Computed values

Formula, Space group, Case, Functional, Result, observed
Cu₂Ag₂EuBaGe₄, C222, under uniaxial strain of +1% in the [001] direction, PBEsol, cell length a 6.118 Å; lattice parameter b 10.39 Å; c lattice constant 6.229 Å; D_calc 7.738 g cm⁻³; mean NN distance 2.687 Å; shortest Ge–X distance (X in the first shell) 2.488 Å, -
ordered Mg₀.₂₅Cd₀.₂₅Hg₀.₅Se, I4̄2m, (110) plane strained biaxially by +1%, HSE06, cell length a 6.129 Å; c lattice constant 12.30 Å; D_calc 6.139 g cm⁻³; mean NN distance 2.622 Å; shortest Hg–X distance (X in the first shell) 2.682 Å; largest Hg–ligand distance in the first coordination shell 2.686 Å, -
AlCsSe₂, C2/c, -, HSE06, cell length a 7.922 Å; lattice parameter b 12.83 Å; c lattice constant 6.058 Å; D_calc 3.710 g cm⁻³; mean NN distance 2.753 Å; angle β between the conventional lattice vectors a and c 112.4 deg, -
Sb₄MnSe₈, R3̄m, (0001) plane strained biaxially by +1.6%, PBEsol, cell length a 7.908 Å; c lattice constant 18.24 Å; D_calc 5.918 g cm⁻³; mean NN distance 2.704 Å; shortest Sb–X distance (X in the first shell) 2.815 Å; largest Sb–ligand distance in the first coordination shell 2.894 Å, -
MoV₂S₄Se₂, P3m1, -, rev-vdW-DF2, cell length a 3.211 Å; c lattice constant 18.89 Å; D_calc 4.765 g cm⁻³; mean NN distance 2.418 Å, -
Ga₄BPAs₄, Imm2, -, r2SCAN, cell length a 3.822 Å; lattice parameter b 3.837 Å; c lattice constant 27.68 Å; D_calc 5.076 g cm⁻³; mean NN distance 2.341 Å, -
CSe₂, P4₂/mnm, under 3 GPa pressure, HSE06+D3, cell length a 5.095 Å; c lattice constant 5.725 Å; D_calc 3.798 g cm⁻³; mean NN distance 1.680 Å; shortest C–X distance (X in the first shell) 1.680 Å; largest C–ligand distance in the first coordination shell 1.680 Å, -
GaCu₈, I4/mmm, -, r2SCAN, cell length a 7.624 Å; c lattice constant 3.641 Å; D_calc 9.073 g cm⁻³; mean NN distance 2.526 Å, -
MgBe3Te4, P-43m, -, PBEsol, cell length a 5.832 Å; D_calc 4.703 g cm⁻³; mean NN distance 2.502 Å, -
AlSnIr₂Fe₂Ti₂, P4̄m2, -, r2SCAN, cell length a 4.250 Å; c lattice constant 6.253 Å; D_calc 10.84 g cm⁻³; mean NN distance 2.615 Å; shortest Fe–X distance (X in the first shell) 2.607 Å; largest Fe–ligand distance in the first coordination shell 3.260 Å, -
Ga₂Cu₂Ca₂Ba, R3̄m, -, r2SCAN, cell length a 4.387 Å; D_calc 4.289 g cm⁻³; mean NN distance 2.817 Å, -
UPtSn, P-62m, -, PBEsol, cell length a 7.301 Å; c lattice constant 4.144 Å; D_calc 14.37 g cm⁻³; mean NN distance 2.854 Å, -
BiAg₅O₅, C2/m, -, r2SCAN, cell length a 11.44 Å; lattice parameter b 4.404 Å; c lattice constant 7.113 Å; D_calc 8.580 g cm⁻³; mean NN distance 2.201 Å; angle β between the conventional lattice vectors a and c 116.5 deg, -
ordered In₀.₆Al₀.₄P₀.₄Sb₀.₆, R3m, -, r2SCAN, cell length a 4.346 Å; c lattice constant 53.16 Å; D_calc 4.730 g cm⁻³; mean NN distance 2.587 Å; shortest Al–X distance (X in the first shell) 2.362 Å; largest Al–ligand distance in the first coordination shell 2.666 Å, -
Pt₃O₈, R3̄, (0001) plane strained biaxially by +1%, r2SCAN, cell length a 7.114 Å; c lattice constant 8.144 Å; D_calc 9.953 g cm⁻³; mean NN distance 1.952 Å; shortest O–X distance (X in the first shell) 1.929 Å; largest O–ligand distance in the first coordination shell 2.055 Å, -
HfZnLaAs₃, P2₁/m, under uniaxial strain of +1.2% in the [001] direction, r2SCAN, cell length a 8.016 Å; lattice parameter b 3.966 Å; c lattice constant 9.037 Å; D_calc 7.293 g cm⁻³; mean NN distance 2.646 Å; shortest La–X distance (X in the first shell) 3.014 Å, -
ordered Mg₀.₁₂₅Zn₀.₈₇₅S₀.₅Se₀.₅, P3m1, -, r2SCAN, cell length a 3.930 Å; c lattice constant 25.79 Å; D_calc 4.457 g cm⁻³; mean NN distance 2.377 Å, -
ordered Cd₀.₆Hg₀.₄S₀.₂Te₀.₈, R3m, -, PBEsol, cell length a 4.507 Å; c lattice constant 55.12 Å; D_calc 6.580 g cm⁻³; mean NN distance 2.729 Å, -
W₅Si₃, I4/mcm, under 3 GPa pressure, r2SCAN, cell length a 9.593 Å; c lattice constant 4.915 Å; D_calc 14.73 g cm⁻³; mean NN distance 2.502 Å; shortest W–X distance (X in the first shell) 2.458 Å; largest W–ligand distance in the first coordination shell 3.202 Å, "W5Si3 (I4/mcm) at ambient pressure: density = 14.4 g/cm³ (298 K); W5Si3 (body-centered tetragonal, I4/mcm) at ambient pressure: a = 9.64, c = 4.93 Å (X-ray diffraction)"
In2Al3PAs4, Imm2, -, PBEsol, cell length a 4.096 Å; lattice parameter b 4.106 Å; c lattice constant 28.95 Å; D_calc 4.375 g cm⁻³; mean NN distance 2.476 Å; shortest Al–X distance (X in the first shell) 2.406 Å, -
InGa2TeSe2, -, "sheet, +1% uniaxial strain in its plane, at right angles to a shortest lattice vector", r2SCAN, cell length a 3.944 Å; lattice parameter b 20.77 Å; mean NN distance 2.542 Å; z_max − z_min of the atomic positions 5.304 Å; shortest Te–X distance (X in the first shell) 2.636 Å; largest Te–ligand distance in the first coordination shell 2.804 Å, -
Ge₂Te₃, P3̄1m, under uniaxial strain of +1% in the [0001] direction, r2SCAN+rVV10, cell length a 6.935 Å; c lattice constant 7.146 Å; D_calc 5.893 g cm⁻³; mean NN distance 2.617 Å; shortest Ge–X distance (X in the first shell) 2.416 Å; largest Ge–ligand distance in the first coordination shell 2.932 Å, -
Mn₅V₄O₁₂, C2/c, -, r2SCAN, cell length a 8.553 Å; lattice parameter b 8.644 Å; c lattice constant 13.24 Å; D_calc 4.790 g cm⁻³; mean NN distance 1.992 Å; angle β between the conventional lattice vectors a and c 108.2 deg, -
Pd₇W, I4/mmm, -, r2SCAN, cell length a 3.932 Å; c lattice constant 15.49 Å; D_calc 12.88 g cm⁻³; mean NN distance 2.722 Å; shortest Pd–X distance (X in the first shell) 2.703 Å; largest Pd–ligand distance in the first coordination shell 2.843 Å, -
CuMnZr₂, Immm, (001) plane strained biaxially by +1.5%, r2SCAN, cell length a 6.495 Å; lattice parameter b 6.544 Å; c lattice constant 12.70 Å; D_calc 7.403 g cm⁻³; mean NN distance 2.777 Å; shortest Cu–X distance (X in the first shell) 2.787 Å, -
ordered Hf₀.₅Zr₀.₅Al₂, F4̄3m, -, r2SCAN, cell length a 7.460 Å; D_calc 6.042 g cm⁻³; mean NN distance 2.788 Å, -
Ag₂Pt₉Cr, P4/mmm, FM, PBEsol, cell length a 3.910 Å; c lattice constant 11.76 Å; D_calc 18.69 g cm⁻³; mean NN distance 2.732 Å, -
CoRu₃MoTi₃, P4mm, -, PBEsol, cell length a 3.010 Å; c lattice constant 12.24 Å; D_calc 9.014 g cm⁻³; mean NN distance 2.598 Å; shortest Ru–X distance (X in the first shell) 2.611 Å; largest Ru–ligand distance in the first coordination shell 3.209 Å, -
Cu₅MgS₅Se, P3m1, (0001) plane strained biaxially by +1.5%, r2SCAN, cell length a 3.793 Å; c lattice constant 18.08 Å; D_calc 4.285 g cm⁻³; mean NN distance 2.274 Å; shortest Mg–X distance (X in the first shell) 2.383 Å; largest Mg–ligand distance in the first coordination shell 2.451 Å, -
C5H10N10O2, P-1, at 1 GPa, HSE06+D3, cell length a 7.027 Å; lattice parameter b 7.720 Å; c lattice constant 10.05 Å; D_calc 1.544 g cm⁻³; mean NN distance 1.129 Å; shortest H–X distance (X in the first shell) 1.028 Å, "C5H10N10O2 (P-1): a = 7.296, b = 7.97, c = 10.126 Å (single crystal, 100 K, single-crystal X-ray diffraction, on the paper's own axes)"
H₈NC₃Cl, P2₁/c, under uniaxial strain of -1.2% in the [010] direction, r2SCAN, cell length a 5.288 Å; lattice parameter b 14.79 Å; c lattice constant 7.564 Å; D_calc 1.263 g cm⁻³; mean NN distance 1.155 Å; shortest H–X distance (X in the first shell) 1.039 Å, "H8NC3Cl (P21/c): a = 5.255 Å (single crystal, 293 K, single-crystal X-ray diffraction, on the paper's own axes)"
Pb₄Ni₃Pt₂, P3m1, under 6 GPa pressure, r2SCAN, cell length a 4.253 Å; c lattice constant 10.42 Å; D_calc 14.20 g cm⁻³; mean NN distance 2.600 Å; shortest Ni–X distance (X in the first shell) 2.465 Å; largest Ni–ligand distance in the first coordination shell 2.810 Å, -